Calculated properties

Task: estimate the r2SCAN+rVV10 result for MnInCl3 (R-3).
Answer: density 3.33 g/cm³, energy above competing phases 45 meV/atom and cohesive energy 3.38 eV/atom

Q: What does GGA-PBE give for Ta4Co7Si6 (Im-3m)?
A: The net moment is 0.27 μB per atom.

Q: What does r2SCAN+rVV10 give for CsCuBr2 (Cmcm)?
A: The density is 4.94 g/cm³, the energy above competing phases is 31 meV/atom and the cohesive energy is 3.16 eV/atom.

Task: estimate the r²SCAN result for LiTaN2 (R-3m) (spin-restricted).
Answer: shear modulus 104 GPa and Young's modulus 253 GPa

Task: estimate the r2SCAN+U result for Ba2CoMnO6 (Cmc21).
Answer: density 6.37 g/cm³ and energy above competing phases 54 meV/atom

Measurements on MnPdGe (P-62m) find a net moment of 1.17 μB/atom (at 6 K).
Q: What does r²SCAN give for MnPdGe (P4/nmm)?
A: The net moment is 1.17 μB per atom.

Task: estimate the r2SCAN+rVV10 result for WSeS (R3m).
Answer: lowest optical vibration at Γ 22 cm⁻¹ and highest vibration at Γ, with the longitudinal shift 426 cm⁻¹

Q: What does optB86b-vdW give for AcHCl2 (P63/mmc)?
A: The energy of formation is -2.03 eV per atom.

Experimentally, BiTeBr (P3m1) has a smallest direct gap of 0.59 eV (absorption edge).
Task: estimate the HSE result for BiTeBr (P21/m).
Answer: computed least direct gap 1.77 eV

Task: estimate the r²SCAN result for PbBi3O4Te2 (Amm2).
Answer: density 8.87 g/cm³, energy above competing phases 31 meV/atom, cohesive energy 3.51 eV/atom and states at Fermi level 0.26 per eV per atom

Q: What does r2SCAN+U give for MnReCl6 (P-31m)?
A: The largest atomic moment is 4.44 μB, the magnetisation is 0.00 T and the lead of parallel spins over the best other order is -80 meV per magnetic atom.

Task: estimate the HSE result for ordered Au3Se0.5S1.5 (P1).
Answer: computed band gap 2.49 eV

Task: estimate the r2SCANh result for Li2CdTiO4 (I-42m).
Answer: computed least direct gap 5.15 eV, density 4.20 g/cm³ and energy above competing phases 59 meV/atom

Task: estimate the r²SCAN result for Th4Ni3Ir (P21/m) (spin-restricted).
Answer: density 12.21 g/cm³ and states at Fermi level 0.799 per eV per atom

Task: estimate the r²SCAN result for ZrP2S6 (P42/m).
Answer: shear modulus 15 GPa and Young's modulus 37 GPa

Q: What does r2SCAN+D3 give for C2H4O2Se (P21)?
A: The computed band gap is 3.34 eV.